DFT results

LiSr3YMg7N8 (P3m1) / a fit to the RPA's screening (on r²SCAN's bands) / inverse screening length μ 1.31 Å⁻¹
GdAg16In14GaSe16S16 (P1) / r²SCAN+rVV10 / E_f -0.6 eV atom⁻¹
Tl2Zn3S4 (Ibam) / HSE06 hybrid DFT / calculated energy band gap 2.3 eV
BaMg2Sb2 (P-3m1) / a fit to the RPA's screening (on r²SCAN's bands) / inverse screening length μ 1.11 Å⁻¹
CaInN (P6_3mc) / r²SCAN+rVV10 / rigidity modulus 37 GPa / E 94 GPa
Na7Pr16MnRu7SiO48 (P-1) / r²SCAN+U / mass per unit volume 6.42 g/cm3 / signed distance to the hull of all other phases (positive above) 35 meV/atom
Gd3H2C3O11 (P3) / HSE06 hybrid DFT / E_f -2.2 eV atom⁻¹
trechmannite (AgAsS2) / r²SCAN+rVV10 / V/N 21 A^3/atom [expt.: volume = 21.44 Å³/atom (diffraction)]
BeAlAsTe (R3m) / HSE06+D3 / V/N 22 A^3/atom
Zr5AgIn2 (Cmmm) / r2SCAN meta-GGA / bulk modulus B0 99 GPa
SnSO4 (stannous sulfate) (Pnma) / r2SCAN meta-GGA / E_f -1.5 eV atom⁻¹ [expt.: formation enthalpy = -887 kJ/mol]
Ti3S4 (P6_3/m), slab: large / r2SCAN meta-GGA / ΔE_Cl* (r2SCAN) -2.02 eV / E_ads(Cl) − E_ads(OH) (r²SCAN) -0.12 eV
ZrS2 (C2/m), face: (1 0 0) / r²SCAN+rVV10 / mean specific surface energy of the Wulff polyhedron 0.23 J m⁻² / surface area fraction of the dominant form on the equilibrium crystal shape 51 % / flatness of the Wulff construction 2.59 / elongation of the equilibrium morphology 2.25 / equilibrium morphology sphericity 0.60 / formation energy ΔEf for a 5 nm crystallite -1.697 eV atom⁻¹
Hg3Cd2Be5Te10 (C2) / r²SCAN+rVV10 / static permittivity εs in the screened Coulomb potential of a point charge 12.5
Ba3Au3C16 (Pmm2) / r²SCAN+rVV10 / magnetic moment per atom 0.0 Bohr magnetons per atom
Mo5InB5 (Cmcm) / r2SCAN meta-GGA / V/N 12 A^3/atom
TlInP2 (I-42d), face: (0 0 1) / r²SCAN+rVV10, with faces that a learned potential relaxed and DFT didn't / E_f (5 nm NP, from slabs relaxed by MLIP, not DFT) 0.075 eV atom⁻¹
RbY2Te3 (P6_3/mmc) / r²SCAN+rVV10 / mass per unit volume 5.21 g/cm3 / signed distance to the hull of all other phases (positive above) 19 meV/atom / cohesive energy per atom 4.45 eV atom⁻¹ / DOS at the Fermi level 0.33 per eV per atom
Ti2PdAl8 (P4/mmm) / r2SCAN meta-GGA / V/N 16 A^3/atom
Ag2BiO4 (P4_3) / r2SCAN meta-GGA / E_f -0.6 eV atom⁻¹
ZnBeS2 (I-42d) / r2SCAN meta-GGA / rigidity modulus 50 GPa / E 126 GPa
Ba4Zn4Ge19 (R3c) / r2SCAN meta-GGA / V/N 23 A^3/atom
ZrTi8O6(11-3) slab (P2/m) / r2SCAN meta-GGA / surface energy σ 1.6 J m⁻²
SnSb2Te4 (R-3m) / optB86b-vdW / E_f -0.2 eV atom⁻¹ [expt.: formation enthalpy = -143.6 kJ/mol, or -0.2126 eV/atom (298 K, EMF measurements)]